Computed values

We ran DFT-r2SCAN on HfTaN2 (P-6m2) (remark: doubtful) and found that its mean Fermi velocity is 4.877 10⁵ m/s.
We ran PET-OMat-S (machine-learned potential) on In2GaSb3 (P3m1) (remark: without LO-TO splitting) and found that its highest zone-center phonon is 191 cm-1.
When Os4Li3Si3 (C2/m) is calculated with PET-MAD-S 1.6 (machine-learned potential), the bulk modulus is 170 GPa.
When Na4Br3Cl (No. 221) is calculated with DFT-HSE06, the calculated band gap is 5.51 eV.
We ran LAK on Zr4C3N (Pm-3m) and found that its density of states within about 0.2 eV of the Fermi level is 0.167 states/eV per atom.
When FeOF (Pmn21) (-1.2% biaxial strain in the (001) plane) is calculated with DFT (LDA), the magnetic moment is 0.00 μB/atom.
We ran HSE06@PBE on MgSnO2 (No. 99) and found that its calculated band gap is 2.25 eV.
We ran DFT-PBE on HfZr2GeS8 (No. 25) and found that its volume is 26.6 Å³/atom.
We ran DFT-PBE on Cu5Zn8 (I-43m) and found that its lattice constant a is 8.883 Å, its density is 7.966 g/cm³, its mean distance to the nearest neighbour is 2.547 Å, its shortest distance from Cu to its first shell of neighbours is 2.537 Å and its longest distance from Cu to its first shell of neighbours is 2.827 Å. In the lab, Cu5Zn8 (I-43m) shows a = 8.86 Å (γ, cI52).
We ran WC on NbNiAl2 (No. 119) (+2% strain applied along the [100] axis) and found that its calculated band gap is 0.00 eV.
We ran GW (G₀W₀@PBE) on SnSi11 (C2) and found that its calculated smallest direct gap is 1.105 eV.
When CsLuC2O6 (C2/c) (+2% uniaxial strain along [100]) is calculated with DFT-r2SCAN, the lattice constant a is 9.185 Å, the lattice constant b is 9.630 Å, the lattice constant c is 7.619 Å, the density is 4.632 g/cm³, the mean distance to the nearest neighbour is 1.549 Å and the shortest distance from O to its first shell of neighbours is 1.286 Å.
We ran Tersoff (force field) on Si7C (C2/m) (+0.75% biaxial strain in the (001) plane) and found that its volume is 17.3 Å³/atom.
We ran DFT-PBE on InGaPAs (No. 31) and found that its calculated smallest direct gap is 0.275 eV.
We ran DFT-PBE on PbTiSb2 (No. 160) and found that its lowest optical phonon at the zone centre (negative if imaginary) is 22.90 cm⁻¹.
We ran DFT-r2SCAN on NaLiMn4S8 (No. 216) and found that its largest spin moment on one atom is 3.424 μB.
We ran DFT-PBEsol on CsSrI3 (Pm-3m) and found that its mean electronic relative permittivity is 3.277, its long-wavelength refractive index (mean over directions) is 1.810 and its birefringence (extraordinary less ordinary index) is 0.000.
When YScIn2N4 (Fmmm) is calculated with GLLB-SC, the calculated smallest direct gap is 2.365 eV.
We ran DFT-PBE on VMn2Co6Pd3 (R-3m) and found that its largest spin moment on one atom is 2.830 μB.
When ZrCuPb (No. 194) (+2.4% (0001) biaxial strain) is calculated with PW91, the density of states within about 0.2 eV of the Fermi level is 0.447 states/eV per atom, the energy relative to the unstrained cell is 12.33 meV/atom and the mean in-plane stress, positive in tension is 3.605 GPa.
We ran GFN1-xTB (tight binding) on Mo2S3Se (No. 11) (remark: doubtful: it relaxed to a cell whose proportions differ from the given one's by over 8%) and found that its energy relative to the Pmm2 order is 6.098 meV/atom.
When InBN2 (No. 160) (2.5 GPa) is calculated with AM05, the electron effective mass is 0.18 m_e.
When KFeGeO4 (No. 159) is calculated with DFT-r2SCAN, the calculated gap between filled and empty bands at the mesh's k-points, which can be wider than the band gap (0 if under 0.1 eV) is 2.72 eV.
We ran DFT-PBE on LiAlSbNbO6 (No. 6) and found that its calculated smallest direct gap is 2.879 eV.
When hcp Co (P63/mmc) (at 20 GPa) is calculated with MEAM (force field), the lowest optical phonon at the zone centre (negative if imaginary) is 171.1 cm⁻¹.
When RbNiCl3 (No. 194) is calculated with DFT-PBEsol, the largest spin moment on one atom is 1.411 μB. When it is measured, the ordered moment is 1.3 μB (for Ni, neutron diffraction).
When ScSbSe2Te (No. 160) is calculated with PBE+D3(BJ), the electron effective mass is 1.35 m_e.
We ran DFT (LDA) on gamma-CuTi-type ZrAg and found that its elastic constant C13 is 113.2 GPa, its elastic constant C33 is 181.3 GPa, its elastic constant C44 is 85.98 GPa, its Poisson's ratio (Hill average) is 0.313, its longitudinal speed of sound in a polycrystal is 4.943 km/s and its transverse speed of sound in a polycrystal is 2.578 km/s.
When YPbPI2 (No. 187) is calculated with optB88-vdW, the electron effective mass is 1.07 m_e.
We ran PET-OMAD-S (machine-learned potential) on Se (No. 166) (1 GPa) (remark: doubtful: it includes the strain energy of another functional's geometry) and found that its enthalpy relative to the P3221 structure is 80.51 meV/atom.
When zeta phase FeZn13 is calculated with DFT-r2SCAN, the volume is 13.9 Å³/atom. As measured, FeZn13 (C2/m) has a volume of 14.66 Å³/atom (293 K, diffraction).
When ZrTiNb2N4 (No. 12) (-1% strain applied along the [100] axis) is calculated with DFT-PBE, the longest distance from Ti to its first shell of neighbours is 2.228 Å and the mean transverse strain is 0.312 %.